Computed values

SnScAl2 in P4/mmm
functional: LDA
remark: doubtful
average Fermi velocity: 6.008 10⁵ m/s

CdAg2GeSe3S in Cm
functional: PBEsol
mean atomic volume: 24.8 Å³/atom

Rb2PoBr6 in I4/m
functional: PBEsol
mean atomic volume: 35.4 Å³/atom

AlPtGe in F-43m
functional: r2SCAN
length of lattice vector a: 5.927 Å
ρ_calc: 9.400 g/cm^3
average nearest-neighbor distance ⟨dNN⟩: 2.567 Å
Al–neighbour distance averaged over the 4 closest atoms: 2.567 Å

WGe2 (tungsten digermanide) in I4/mmm, +0.5% uniaxial strain along [110]
functional: r2SCAN
mean atomic volume: 15.1 Å³/atom

Pb4SSe2Te in P4/mmm, +1% biaxial strain in the (001) plane
functional: PBEsol
lowest Γ-point phonon frequency excluding acoustic modes (imaginary reported as negative): -59.98 cm^-1

GaS (gallium(II) sulfide) in P6_3/mmc, started as NiAs type
functional: HSE06+D3(BJ)
N(E) within ~0.2 eV of EF: 0.250 states/eV per atom
average Fermi velocity: 8.894 10⁵ m/s

GaAl4N5 in I4/m, at 4 GPa
functional: r2SCAN
mean atomic volume: 8.3 Å³/atom

Cs2Ga2SeTe3 in C2
functional: PBEsol
bulk modulus: 20 GPa

SnGeO2 in P4mm, -1.5% biaxial strain in the (001) plane
functional: rVV10
remark: without LO-TO splitting
top zone-centre optical mode: 471 cm^-1

Y6Pd2LiZn3 in I4mm, on the lattice of Y6Pd2LiAg3
functional: r2SCAN+SOC
N(E) within ~0.4 eV of EF: 0.675 states/eV per atom

Hf4Ge3C in Pm-3m
functional: r2SCAN
theoretical electronic band gap: 0.00 eV

Ga6InAs7 in I-4m2
functional: GFN1-xTB (tight binding)
G_Hill: 26.16 GPa
Hill Young's modulus EH: 68.28 GPa
C11: 98.37 GPa
C12: 30.19 GPa
C13: 45.77 GPa
C33: 84.44 GPa

Ir2Mn in Cmmm, +3.6% uniaxial strain along [010]
functional: r2SCAN
remark: doubtful: two programs disagree under PBEsol
net magnetic moment μ: 0.94 μB/atom

InSc3N4 in Cmmm, +3% biaxial strain in the (001) plane
functional: r2SCAN
strain energy Es: 27.92 meV per atom
mean biaxial stress (tension positive): 12.45 GPa

Al2TiSi in Cmcm
functional: AM05
N(E) within ~0.2 eV of EF: 0.321 states/eV per atom

Ta2Ge in I4/mmm
functional: PBEsol
N(E) within ~0.2 eV of EF: 0.482 states/eV per atom
average Fermi velocity: 5.368 10⁵ m/s
Drude plasma energy ħω_p averaged over directions: 4.994 eV
bare in-plane plasma frequency ωp,ab: 4.598 eV
free-carrier plasma energy in the c direction: 5.705 eV
(ρλ)_avg over directions: 12.11 10⁻¹⁶ Ω m²

CuCrSe2 (copper chromium diselenide) in R3m
functional: PBEsol
lowest Γ-point phonon frequency excluding acoustic modes (imaginary reported as negative): 81.82 cm^-1

AlHgRbF6 in P312
functional: PBEsol
bulk modulus: 32 GPa

SnHfSr2O6 in C2/m
functional: r2SCAN+D3(BJ)-ATM
remark: without LO-TO splitting
top zone-centre optical mode: 806 cm^-1

AlLu2Si2 in Immm
functional: r2SCAN
ρ_calc: 7.623 g/cm^3
average nearest-neighbor distance ⟨dNN⟩: 2.633 Å
length of lattice vector a: 3.998 Å
lattice parameter b: 5.618 Å
length of lattice vector c: 8.400 Å
Lu-site bond length averaged over the 15 nearest neighbours: 3.203 Å
expt.: a = 4.001, b = 5.662, c = 8.416 Å (diffraction, on the paper's own axes)

BiMgSrH in P4/nmm
functional: PBEsol
C33: 46.49 GPa
C44: 30.94 GPa
ν_VRH: 0.210
longitudinal sound speed in the polycrystalline material: 3.513 km/s
polycrystalline transverse sound velocity: 2.127 km/s
θD^el: 245.3 K

Cs2GeF2Cl4 in I4/mmm
functional: r2SCAN
one-third of the trace of the high-frequency dielectric tensor: 2.446
directionally averaged long-wavelength refractive index: 1.564

SnCuLa in P6_3mc
functional: PET-MAD-S 1.6 (machine-learned potential)
remark: doubtful: it relaxed to a cell whose proportions differ from the given one's by over 8%; without LO-TO splitting
top zone-centre optical mode: 176 cm^-1